Simulation summary

| Formula | Symmetry | Theory | Remark | Result | measured |
|---|---|---|---|---|---|
| Ga₂Cu₂GeSiS₈ | P1, No. 1 | HSE06 | - | magnetic moment 0.00 μB/atom | - |
| GdAg8Hg15ZnB7Se32 | P-4 | r2SCAN | the magnetic order is undecided | largest local moment 7.01 μB; spontaneous magnetization 0.05 T; energy of the lowest non-ferromagnetic order relative to the ferromagnetic state 0.0 meV per magnetic atom | - |
| Cr₃O₅ | Cmcm, No. 63 | r²SCAN+rVV10 | - | largest local moment 2.20 μB; spontaneous magnetization 1.10 T; unsigned degree of spin polarisation at EF 100 %; energy of the lowest non-ferromagnetic order relative to the ferromagnetic state 12 meV per magnetic atom | - |
| SrGeO3 | Ia-3 | PBEsol | - | volume 13.2 A^3/atom | SrGeO3 (C2/c): volume = 15.91 Å³/atom (293 K, diffraction) |